Task: estimate the PET-MAD-S 1.6 (machine-learned potential) result for the point defect Mg_Ag in Pt₂AgZn (space group P4/mmm) (1 in every 8 substituted).
Answer: substitution energy E_sub -1.9 eV

Q: What does DFT-PBEsol give for a (110)-oriented VTiTaC₃ surface (space group I4mm) (t_film = 4.3 Å)?
A: The surface energy γ is 1.9 J/m².

Task: estimate the PET-OMat-S (machine-learned potential) result for In3AlGa2P3As3 (space group P31m).
Answer: heat of formation -0.3 eV/atom

Q: What does DFT-PBEsol give for the point defect Bi_Ge (2-fold site) in SnSi₃C₂Ge₂ (space group Pmm2) (with 25% bismuth and +3% equibiaxial strain parallel to (001) in the ordered crystal's frame)?
A: The lattice parameter a is 3.222 Å, the b lattice parameter is 8.071 Å, the c-axis lattice parameter is 5.497 Å, the ⟨dNN⟩ (dopant site, 2-fold coordination) is 2.707 Å and the change in cell volume per atom is 4.209 %.

Task: estimate the DFT (LDA) result for As substituting for Te (next to 3 Au and 1 In) in AuInTe2 (space group R3m) (1 in 14) (remark: doubtful).
Answer: density of electronic states g(E) within roughly 0.4 eV on either side of the Fermi level 0.176 states/eV per atom

When undoped GaP (phase not stated) is measured, the band gap is 2.2 eV (probably indirect, optical absorption).
Task: estimate the RPBE result for the neutral point defect Liᵢ in gallium(III) phosphide (space group R3̄m) (28-atom simulation cell).
Answer: theoretical largest gap near EF 0.844 eV and theoretical HOMO-LUMO energy gap ΔEHL 0.000 eV

Q: What does PET-OMat-S (machine-learned potential) give for the (10-10) surface of GaAl (space group R-3m) (5.0 Å film)?
A: The surface energy γ is 0.6 J/m².

Task: estimate the SevenNet-l3i5 (machine-learned potential) result for VSnS₄ (space group C2/m) (remark: doubtful: it includes the strain energy of another functional's geometry).
Answer: heat of formation -0.5 eV/atom

Task: estimate the DFT (r2SCAN) result for the point defect Ag_Pt in L1₁-ordered PtCu (Ag doping level: 25%).
Answer: lattice parameter a 2.748 Å, c-axis lattice parameter 12.72 Å, ⟨dNN⟩ (dopant site, 12-fold coordination) 2.698 Å and change in cell volume per atom 1.566 %

Q: What does DFT-PBEsol give for the neutral point defect v_Sb (next to 1 Se and 5 Te) in a sheet of Sb₄SeTe₅ (20-atom simulation cell, with respect to the elemental phases) (remark: doubtful)?
A: The E_form is 1.6 eV.

Task: estimate the PBE+D3(BJ) result for a nanosheet of WMoSe₄ (space group C2/m) (number of layers: 3).
Answer: cleaving energy 0.6 J/m²

Q: What does vdW-DF-cx give for Cd₆S₃TeSe₂ (space group P31m)?
A: The mean atomic volume is 28 A^3/atom.

Q: What does DFT-PBEsol give for HgTe (space group P3221) (under +2.25% of biaxial strain in the (0001) plane)?
A: The lattice parameter a is 4.613 Å and the c-axis lattice parameter is 9.980 Å.

Q: What does DFT-PBE give for the (010) surface of Zr2NbMoC4 (space group C2/m) (8.0 Å film)?
A: The mean nearest-neighbor separation is 2.139 Å, the slab thickness between the outermost nuclei is 6.430 Å and the shortest interatomic distance d_min is 2.014 Å.

Task: estimate the hybrid DFT (HSE06) result for a (112̄0)-oriented Li₅NCl₂ surface (space group R3̄m) (t_film = 5.4 Å).
Answer: electron affinity 1.4 eV

Q: What does DFT-PBEsol give for the neutral point defect v_O (4-fold site) in Hf₃ZrO₈ (space group I4̄2m) (24-atom simulation cell, with respect to the elemental phases)?
A: The E_form is 6.2 eV.

Measurements on Cd0.6Mg0.4Te (alloy, F-43m) find a band gap of 2.35 eV (film, 5 K).
Q: What does DFT-PBEsol give for Mg₂Cd₃Te₅ (space group Cm)?
A: The theoretical largest gap near EF is 1.107 eV and the theoretical HOMO-LUMO energy gap ΔEHL is 1.107 eV.

Q: What does hybrid DFT (HSE06) give for the point defect Cl_O (site 2 of 2) in BaSr₂Ti₃O₉ (space group P3̄m1) (1 in every 18 substituted) (remark: doubtful)?
A: The net spin magnetisation per cell is 0.500 μ_B and the maximum site-projected spin moment is 0.110 μ_B.

Q: What does optB88-vdW give for Ga substituting for Al (site 1 of 2) in Ti8Al4CN3 (space group P-3m1) (25% Ga)?
A: The density of electronic states g(E) within roughly 0.4 eV on either side of the Fermi level is 0.445 states/eV per atom.

Task: estimate the DFT-PBE result for a (110)-oriented thortveitite-type magnesium pyroarsenate surface (t_film = 10.4 Å).
Answer: electron affinity 4.3 eV

Q: What does DFT-PBE give for a (101̄1)-oriented nickel subsulphide surface (space group R32) (t_film = 8.1 Å)?
A: The mean nearest-neighbor separation is 2.223 Å, the slab thickness between the outermost nuclei is 6.165 Å and the shortest interatomic distance d_min is 2.198 Å.

Task: estimate the DFT-PBEsol result for the point defect Ga_Si (site 2 of 2) in GeSi₃O₈ (space group P4̄) (1 in every 6 substituted).
Answer: net spin magnetisation per cell 1 μ_B and maximum site-projected spin moment 0.410 μ_B

In experiments on bulk Y2O3 (Ia-3), the band gap is 5.6 eV (approximate value).
Q: What does HSE06@PBE give for the (11-20) surface of A-type Y2O3 (space group P-3m1) (5.5 Å film)?
A: The theoretical Eg is 3.6 eV.

Task: estimate the DFT-PBE result for the neutral point defect Ta_Nb in TiTaNbC₃ (space group P3m1) (24-atom simulation cell, with respect to the elemental phases).
Answer: E_form -0.1 eV